Simulation summary

r2SCAN-L predicts that Al2Ta3Zr3C4 (No. 156) has an electronic DOS in a window of about ±0.4 eV centered on the Fermi energy of 0.322 states/eV per atom. r²SCAN gives SnEuF7 (No. 4) a volume of 15.6 Å^3/atom. Experimentally, it has a volume of 15.08 Å³/atom (293 K, diffraction).